Calculations on HfVO4 [P-4m2] with PET-OMat-S (machine-learned potential) yield a volume of 10.5 Å³ per atom.
Calculations on GeMg2O6Zr [#146] with GGA-PBE yield a volume of 10.9 Å³ per atom.
With LDA, we obtain for ordered In0.75Ga0.25As [#215] a volume of 26.2 Å³ per atom.
With GGA-PBEsol, we obtain for Ga6InP2Sb5 [#160] a volume of 26.9 Å³ per atom.
With WC, we obtain for the tungsten oxide WO [#221] a volume of 11.6 Å³ per atom.
When CuO6Sr2Te (I4/m) is measured, the volume is 12.49 Å³/atom (diffraction). With r²SCAN, we obtain for double perovskite CuO6Sr2Te a volume of 12.6 Å³ per atom.
Calculations on CN2Nb2Ta [#44] (+1.5% biaxial strain in the (001) plane) with MACE-MPA-0 (machine-learned potential) yield a volume of 11.4 Å³ per atom.
Experiment gives GeO2 (P42/mnm) at ambient pressure a volume of 9.26 Å³/atom (diffraction). With MACE-MPA-0 (machine-learned potential), we obtain for rutile GeO2 [#136] (at 4 GPa) a volume of 9.5 Å³ per atom.
Calculations on HfS3Se3Sn2 [#156] with rev-vdW-DF2 yield a volume of 24.1 Å³ per atom.
With GGA-PBE, we obtain for In3Al2P5 [R3m] a volume of 24.1 Å³ per atom.
With GGA-PBE, we obtain for AsIn2N [#156] (-0.75% biaxial strain in the (0001) plane) a volume of 22.0 Å³ per atom.
Calculations on ordered InP0.5As0.5 [#115] with LDA yield a volume of 26.2 Å³ per atom.
With PET-MAD-S 1.6 (machine-learned potential), we obtain for ordered KCd0.5Hg0.5F3 [#123] (at 4.5 GPa) a volume of 16.5 Å³ per atom.
Calculations on ordered PtPdGe0.5Si1.5 [#6] with GGA-PBE yield a volume of 15.6 Å³ per atom.
Experiment gives BBe2F2KO3 (R32) at ambient pressure a volume of 11.78 Å³/atom (diffraction). With GGA-PBEsol, we obtain for BBe2F2KO3 [#155] (at 5 GPa) a volume of 9.9 Å³ per atom.
With PET-OMat-S+D3(BJ) (machine-learned potential), we obtain for AlB3N4 [#44] a volume of 9.7 Å³ per atom.
With PET-MAD-S 1.6 (machine-learned potential), we obtain for CN5Nb5Zr [#156] a volume of 11.0 Å³ per atom.
With LDA, we obtain for the mercury manganese sulfide HgMnS2 [#156] (remark: not the ground state) a volume of 22.4 Å³ per atom.
With PET-OMat-S (machine-learned potential), we obtain for the lanthanum iridium iodide La2Ir2I [#194] a volume of 29.5 Å³ per atom.
With GGA-PBE, we obtain for the zirconium titanium tin sulfide Zr2TiSnS8 [#12] (+1.6% biaxial strain in the (100) plane) a volume of 23.8 Å³ per atom.
Calculations on the strontium zirconium ruthenium oxide Sr2ZrRuO6 [#127] (+1% uniaxial strain along [110]) with MACE-MPA-0 (machine-learned potential) yield a volume of 13.5 Å³ per atom.
Calculations on ScNbC2 [R-3m] with GGA-PBE yield a volume of 11.8 Å³ per atom.
With GGA-PBE, we obtain for Y3MnCo2 [I41/amd] a volume of 19.6 Å³ per atom.
Calculations on GeLaPt2Sn [#25] with GGA-PBEsol yield a volume of 20.7 Å³ per atom.